PBEsol gives the (110) surface of LiAg₂Ga (Fm3̄m) (t_film = 9.0 Å) a WF of 4.23 eV.
MACE-MPA-0 (machine-learned potential) gives the neutral V_O defect (next to 2 Sn) in Ba₂ZrSnO₆ (P4/mmm) (30-atom supercell, referenced to the pure elements) a formation energy of 4.04 eV.
PET-OMat-S (machine-learned potential) predicts that a neutral H interstitial in In3Ga2Sb2As3 (Cm) (30-atom cell, from the pure elements) has a formation energy of 0.64 eV.
LDA gives the (010) surface of ordered Ga₀.₇₅Al₀.₂₅N (Cm) (t_film = 4.7 Å) an EA of 4.41 eV.
HSE06@PBE gives the N_O defect (site 1 of 2) in ordered Ga₁.₅Al₀.₅O₃ (R3) (x_N = 8.33%) (remark: doubtful) a computed maximum bandgap in the neighbourhood of the Fermi energy of 2.198 eV. In experiments on Ga1.5Al0.5O3 (alloy, monoclinic beta, C2/m), the band gap is 5.15 eV (film, XPS energy loss onset).
LAK predicts that zinc-blende SnC has a computed Eg of 1.20 eV.
PBE gives MnMoO₄ (P2/c) (remark: not the ground state) a net spin moment of 0.46 μB per atom.
r²SCAN+rVV10 gives ordered SnS₀.₅Se₁.₅ (Pm) (remark: doubtful) an effective mass of electrons of 0.29 m_e.
HSE06 gives the neutral V_Be defect in beta-BeO (supercell of 32 atoms) a computed maximum bandgap in the neighbourhood of the Fermi energy of 7.516 eV, a computed E_gap (HOMO-LUMO) of 0.000 eV, a net magnetic moment of the simulation cell (spin only) of 2 μ_B and a highest spin moment of any atom of 0.440 μ_B. As measured, undoped BeO (P63mc) has a band gap of 10.6 eV.
rVV10 gives a freestanding sheet of C (Fmmm) (thickness of 4 layers) an energy of cleavage of 0.46 J/m².
LDA predicts that the (11-20) surface of Ti2VCN2 (P3m1) (5.9 Å film) has a WF of 4.05 eV.
PBE gives MnP-type PtSi an average volume per atom of 15.4 Å^3/atom. Experimentally, it has a volume of 14.95 Å³/atom (diffraction).